## Ru2IrNi2Al5 in P4mm
HSE06 results
density of states within about 0.2 eV of the Fermi energy: 0.265 states/eV per atom

## MgMoO4 in P21/c
r2SCAN results
cell volume per atom: 26.7 Å³/atom
experiment: MgMoO4 (C2/m): volume 13.23 Å³/atom (293 K, diffraction)

## Sn4S5 in I4/m
PET-OMAD-S (machine-learned potential) results
shear modulus (VRH average): 20.55 GPa
modulus of elasticity (Hill average): 54.46 GPa
elastic tensor component C11: 87.82 GPa
elastic tensor component C12: 27.11 GPa
elastic tensor component C13: 30.87 GPa
elastic tensor component C33: 120.0 GPa

## Ti4Ni4In2BiSb in I-4, (001) biaxial strain, ε_∥ = -1.5%, ε_⊥ = 0
PBEsol results
strain energy: 7.875 meV atom⁻¹
mean in-plane stress σ_∥ (positive = tensile): -5.091 GPa

## CaRh3SnGe in P-6m2
PBEsol results
cell volume per atom: 18.1 Å³/atom

## HgLaScCd in F-43m
r2SCAN results
cell volume per atom: 26.2 Å³/atom

## ZrPd8 in I4/mmm
LDA results
density of states within about 0.4 eV of the Fermi energy: 0.908 states/eV per atom

## Sc4PAsBiSb in P2/m
WC results
density of states within about 0.4 eV of the Fermi energy: 0.293 states/eV per atom

## NiP2 (nickel diphosphide) in P21/c
LDA results
ΔH_f: -0.39 eV/atom
experiment: NiP2 (C2/c): formation enthalpy -129 kJ/mol (powder, thermochemical tables)

## FrAgCuPo2 in I-4m2
PET-MAD-S 1.6 (machine-learned potential) results
remark: doubtful: it relaxed to a cell whose proportions differ from the given one's by over 8%
cell volume per atom: 33.0 Å³/atom

## Ti4IrAg in P4/mmm, at 2 GPa
r2SCAN results
relative volume change: -1.325 %

## Ga5AlP5As in P3m1
PBEsol results
ΔH_f: -0.40 eV/atom